First-principles data

Calculations on CoMo2MnGe2 in P3m1, #156 with SevenNet-l3i5 (machine-learned potential) yield a lowest zone-centre optic mode frequency (negative when imaginary) of 85.19 cm-1.
Calculations on Fe2PI in P-6m2, #187 with revPBE yield an atomic volume of 18 Å^3/atom.
Calculations on NiPd in Imma, #74 with LDA yield a net magnetic moment μ of 0.5 μB/atom.
Calculations on WMoS2Se2 in Pm (+3% biaxial strain in the (001) plane, other dimensions held) with HSE06@PBE yield a calculated lowest direct bandgap of 1.745 eV. When WMoS2Se2 (alloy, P63/mmc) is measured, the optical gap is 1.74 eV (nanostructure, UV-Vis absorbance).
With HSE06@PBE, we obtain for α-germanium nitride a calculated Eg of 3.7 eV.
Calculations on ZnHgSiSe4 in I-4, #82 with HSE06 yield a calculated lowest direct bandgap of 2.207 eV.
With LDA, we obtain for HfSnO3 in R-3, #148 (-3% biaxial strain in the (0001) plane) an electron band mass of 0.96 mₑ.
Calculations on BiAsN2F2 in C2/c, #15 (+3% shear strain between [001] and [010]) with PBE+D3(BJ) yield a nearest-neighbor distance averaged over all atoms of 1.833 Å, a smallest first-neighbour distance of arsenic of 1.730 Å and a d_max from As to its first coordination shell of 1.802 Å.
Calculations on SbNbO4 in Cmmm, #65 with PBEsol yield an E_f of -2.0 eV per atom.
With PBE, we obtain for an isolated sheet of ordered Sn0.5Ge0.5Bi2Te4 an E_vac − E_CBM of 4.3 eV.
Calculations on ordered GaTe0.5Se0.25S0.25 in P3m1, #156 with r²SCAN+D3(BJ) yield a directionally averaged hole effective mass (harmonic mean) of 0.291 mₑ.
With rev-vdW-DF2, we obtain for Nb3WSTe7 in Pm, #6 an atomic volume of 25 Å^3/atom.